crystal	space group	system	observed	theory	result
cubic Co2MnGe	Fm-3m	-	-	OFR2	volume per atom 11.3 Å³/atom
NaFeO2	Pna21	-	-	PBE0	computed smallest valence-to-conduction band separation at the same k-point 5.47 eV
monoclinic K2EuSiSe5	P2_1/c	-	-	vdW-DF2	ΔEf -1.14 eV per atom
orthorhombic Nb2C	Pnma	-	Nb2C (phase not stated): formation enthalpy -45.4 kcal/mol (298 K)	SCAN	ΔEf -0.57 eV per atom
B2 HfRu	-	-	-	vdW-DF3-opt2	magnetization M 0.00 μB per atom
trigonal PtSe2	P-3m1	at the r2SCAN geometry	-	LC-ωPBE	computed smallest valence-to-conduction band separation at the same k-point 5.48 eV
Pb4V2O4(Se2O5)(SeO3)4	Fdd2	-	a = 12.215, b = 25.029, c = 13.015 Å (296 K, diffraction, on the paper's own axes)	optB88-vdW	lattice parameter a 12.356 angstrom; b-axis length 24.909 angstrom; c lattice constant 13.028 angstrom
FeSi-type PdGa	-	-	formation enthalpy -143.2 kJ/mol, or -0.7421 eV/atom (powder, direct synthesis calorimetry)	HSE06	ΔEf -0.80 eV per atom
CrC6O6	Pnma	-	-	SCAN	ΔEf -0.77 eV per atom
A15 V3Ga	-	-	-	r2SCAN0	spin moment per V atom 1.96 μB
KYbSiS4	P21	-	-	r2SCANh	ΔEf -1.55 eV per atom
AlSb	F-43m	-	zone-centre LO phonon 42.1 meV (single crystal, 300 K, p-type, infrared reflectivity)	r2SCAN0	highest vibrational frequency at Γ including longitudinal-transverse optical splitting 346 cm-1; ωLO(Γ) 346 cm-1
hauerite (MnS2)	Pa-3	-	formation enthalpy -223.8 kJ/mol, or -0.7732 eV/atom (hauerite, 298 K)	PBE+U	ΔEf -0.62 eV per atom
hexagonal ReB2	P6_3/mmc	-	C33 1023 GPa (hexagonal ReB2 type, 295 K, resonant ultrasound spectroscopy), C44 269 GPa (hexagonal ReB2 type, 295 K, resonant ultrasound spectroscopy), C66 241 GPa (hexagonal ReB2 type, 295 K, resonant ultrasound spectroscopy)	vdW-DF-cx	C33 1030 GPa; C44 268 GPa; C66 241 GPa
eitelite Na2Mg(CO3)2	-	-	-	r2SCAN+rVV10	ΔEf -2.08 eV per atom
wurtz-stannite Cu2ZnSiS4	-	-	-	revPBE+D3	ΔEf -0.55 eV per atom
tetragonal BaC2	-	-	formation enthalpy -17.7 kcal/mol (298 K)	revTPSS	ΔEf -0.04 eV per atom
NaInTe2	I4/mcm	-	a = 8.33, c = 7.27 Å	vdW-DF-cx	lattice parameter a 8.237 angstrom; c lattice constant 7.162 angstrom
rock-salt RbH	Fm-3m	-	band gap 4.91 eV (powder, optical transmission)	HSE06+D3	computed band-gap energy 3.88 eV
half-Heusler ZrNiSn	F-43m	-	shear modulus 85 GPa (half-Heusler, isotropic polycrystal, printed as c44, RUS), Young's modulus 214 GPa (half-Heusler, polycrystal, PECS sintered, RUS), Poisson's ratio 0.262 (half-Heusler, polycrystal, RUS)	BEEF-vdW	rigidity modulus μ of the isotropic aggregate 70.3 GPa; E (polycrystalline average) 176 GPa; Poisson's ratio of a randomly oriented polycrystal 0.249; C11 222 GPa; C12 63.8 GPa; C13 63.8 GPa
rhombohedral CrF3	R-3c	-	a = 4.989, c = 13.219 Å (VF3 type)	vdW-DF2	lattice parameter a 5.055 angstrom; c lattice constant 13.522 angstrom
frankdicksonite (BaF2)	-	-	electronic permittivity 2.12 (295 K, infrared reflectivity)	HSEsol	optical dielectric constant 2.25
Ba2V2Te2O11	P21/m	-	-	SCAN	computed smallest valence-to-conduction band separation at the same k-point 3.55 eV
L21 Ni2ZrAl	-	-	-	r2SCAN0	magnetization M 0.32 μB per atom